DFT results

Formula, Symmetry, Functional, Remark, Result, measured
CsCl-type ZrIr, -, revPBE, -, a-axis length 3.319 angstrom, a = 3.318 Å (B2)
chalcopyrite MgSiP2, -, B3LYP, -, a-axis length 5.731 angstrom; lattice parameter c 10.404 angstrom, "a = 5.72, c = 10.12 Å (chalcopyrite, 298 K)"
CdCl2-type CoCl2, -, r²SCAN+D3, D3 may have made this false, a-axis length 3.529 angstrom; lattice parameter c 17.187 angstrom, "a = 3.553, c = 17.39 Å (CdCl2 type)"
paraelectric SbSI, "Pnma, No. 62", DFT-r2SCAN, -, a-axis length 8.894 angstrom; cell length b 4.110 angstrom; lattice parameter c 10.460 angstrom, "a = 8.49, b = 4.16, c = 10.1 Å (diffraction, on the paper's own axes)"